Simulation summary

* lithium zinc cadmium phosphide Li₄Zn₃CdP₄ (P4̄3m): DFT-PBE average electron effective mass 0.14 mₑ
* (110) chalcopyrite magnesium germanium diphosphide surface, 8.2 Å film: rev-vdW-DF2 VBM depth below vacuum 5.52 eV
* GeSi4C (P3m1): DFT-PBE V/N 17.7 A^3/atom
* K2PtH4 (I4/mmm), (100) surface, 11.4 Å film: PET-OMat-S (machine-learned potential) surface energy 0.21 J m-2
* (101̄0) wurtzite indium(III) arsenide surface (P6₃mc), 3.8 Å film: DFT-PBE calculated band gap 1.31 eV [expt.: InAs (wurtzite, P63mc): band gap 0.48 eV (nanostructure, 10 K, polarized photocurrent spectroscopy)]
* Ba₃Pd₆P₃SbAs₂ (Cm): DFT-PBEsol mass density 7.332 g/cc, nearest-neighbor distance averaged over all atoms 2.637 Å, unit-cell edge length a 13.07 Å, lattice constant b 6.087 Å, unit-cell edge length c 8.377 Å, lattice angle β of the conventional cell 106.0 °
* Mg2CdZn3O6 (C2): DFT-PBE mean bond length at the Cd site for 4-fold coordination 2.200 Å, mean bond length at the Mg site for 4-fold coordination 1.988 Å
* SnSSe (Cm): vdW-DF reciprocal of the direction-averaged inverse hole effective mass 0.744 mₑ
* calcium manganese nitride Ca₆MnN₅ (P6₃/mcm), neutral Ca interstitial, 24-atom cell: DFT-PBEsol maximum host-atom displacement Δr_max 2.014 Å
* (001) chromium monoboride surface (Cmcm), 7.3 Å film: DFT-PBE (remark: doubtful) D(E) averaged from about 0.2 eV below to about 0.2 eV above E_F 1.017 states/eV per atom
* Sb₄Se₃Te₃ (C2/m): MACE-MPA-0 (machine-learned potential) bulk modulus B 20 GPa
* vanadium(II) selenide, slab model of the (112̄0) surface, about 7 Å thick: DFT-PBEsol (remark: not the ground state) magnetization M 1.03 μ_B/atom
* germanium monoarsenide, Al on the Ge site (site 3 of 3) in a sheet, 16.7% Al: DFT (r2SCAN) (remark: doubtful) lattice constant b 21.95 Å
* AlFe2Si (Fm-3m): DFT (LDA) (remark: doubtful: it includes the strain energy of another functional's geometry) formation energy per atom -0.64 eV/atom
* CsTeSeO₆ (Imma): DFT-PBEsol D(E) averaged from about 0.4 eV below to about 0.4 eV above E_F 0.092 states/eV per atom
* (112̄0) zinc germanium dinitride surface (R3m), 9.7 Å film: DFT-PBEsol (remark: doubtful: it includes the strain energy of another functional's geometry) surface energy 1.30 J m-2
* hafnium titanium telluride HfTiTe₄ (P3̄m1), neutral O at an interstitial site, 24-atom cell: PBE+D3(BJ) D(E) averaged from about 0.4 eV below to about 0.4 eV above E_F 0.375 states/eV per atom
* Sn2PtS3Se3 (Cm), sheet, 1 layer: rVV10 (remark: doubtful) average electron effective mass 0.98 mₑ
* Nb₂W₂SSe₇ (P3m1), neutral Se vacancy (site 4 of 7), 48-atom cell, from the pure elements: PET-MAD-S 1.6 (machine-learned potential) (remark: doubtful: it includes the strain energy of another functional's geometry) E_form 2.58 eV
* Ni₃Sn intermetallic (Pmmn), (100) surface, 10.5 Å film: DFT-PBEsol surface energy 1.69 J m-2
* hafnium molybdenum phosphide HfMoP₂ (Imm2): PET-OMat-S (machine-learned potential) minimum optical phonon frequency ω_min at the Γ point (imaginary modes negative) 133.4 cm^-1
* AlBN₂ (P3m1): DFT-PBE V/N 8.4 A^3/atom
* CoPd intermetallic (R3̄m), (101̄0) surface, 3.9 Å film: DFT-PBE surface energy 1.71 J m-2
* (112̄0) Ge₃C surface (P3m1), 5.4 Å film: DFT-PBEsol E_vac − E_F 4.84 eV